Calculated properties

According to HSE, A15 Ta3Au (Pm-3n) (+1% biaxial strain in the (001) plane) (remark: without LO-TO splitting) has a highest phonon wavenumber at q = 0 (without LO–TO splitting) of 248 cm⁻¹.
At the r2SCAN+rVV10 level, WHf3Se8 (P-6m2) (on the lattice of WHf3S8) (remark: without LO-TO splitting) shows a highest phonon wavenumber at q = 0 (without LO–TO splitting) of 283 cm⁻¹.
According to DFT-LDA, SnTe4Zn3 (I-42m) (remark: without LO-TO splitting) has a highest phonon wavenumber at q = 0 (without LO–TO splitting) of 194 cm⁻¹.
At the GGA-PBEsol level, CaLaNiCu (Amm2) (-3% uniaxial strain along [001]) (remark: without LO-TO splitting) shows a highest phonon wavenumber at q = 0 (without LO–TO splitting) of 186 cm⁻¹.
At the GGA-PBEsol level, Ba2Ge2RhRu (P-4m2) (remark: without LO-TO splitting) shows a highest phonon wavenumber at q = 0 (without LO–TO splitting) of 256 cm⁻¹.
At the HISS level, anti-CdI2-type dititanium monoxide (-1% uniaxial strain parallel to [1-100]) (remark: without LO-TO splitting) shows a highest phonon wavenumber at q = 0 (without LO–TO splitting) of 517 cm⁻¹.
According to r2SCAN+D3(BJ), baddeleyite-type TiO2 (P21/c) (+4.5% shear strain between [100] and [010]) (remark: without LO-TO splitting) has a highest phonon wavenumber at q = 0 (without LO–TO splitting) of 812 cm⁻¹. Experiment gives unstrained TiO2 (rutile, P42/mnm) a highest zone-centre phonon of 826 cm⁻¹ (Raman).
At the HSE level, BaAg2Al (R-3m) (remark: without LO-TO splitting) shows a highest phonon wavenumber at q = 0 (without LO–TO splitting) of 237 cm⁻¹.
According to GGA-PBEsol, Hf2N3Na (P-3m1) (+1% (0001) biaxial strain, out-of-plane dimension fixed) (remark: without LO-TO splitting) has a highest phonon wavenumber at q = 0 (without LO–TO splitting) of 621 cm⁻¹.
According to r²SCAN, NaSr2InI2Br4 (P1) (at 2 GPa) (remark: without LO-TO splitting) has a highest phonon wavenumber at q = 0 (without LO–TO splitting) of 185 cm⁻¹.
At the GGA-PBEsol level, LaO6PbSb (P312) (at p = 5 GPa) (remark: without LO-TO splitting) shows a highest phonon wavenumber at q = 0 (without LO–TO splitting) of 669 cm⁻¹.
According to r2SCAN+rVV10, InPbTe (R-3m) (remark: without LO-TO splitting) has a highest phonon wavenumber at q = 0 (without LO–TO splitting) of 171 cm⁻¹.
At the r²SCAN level, SnGe3C2 (P3m1) (+0.8% biaxial strain in the (0001) plane) (remark: without LO-TO splitting) shows a highest phonon wavenumber at q = 0 (without LO–TO splitting) of 656 cm⁻¹.
According to HSE, SiZn2Zr (P4/mmm) (remark: without LO-TO splitting) has a highest phonon wavenumber at q = 0 (without LO–TO splitting) of 319 cm⁻¹.
According to GGA-PBEsol, CuIr2Nb (P4/mmm) (remark: without LO-TO splitting) has a highest phonon wavenumber at q = 0 (without LO–TO splitting) of 209 cm⁻¹.
According to HSE, rock-salt tantalum(IV) carbide (-1.5% uniaxial strain parallel to [111]) (remark: without LO-TO splitting) has a highest phonon wavenumber at q = 0 (without LO–TO splitting) of 584 cm⁻¹.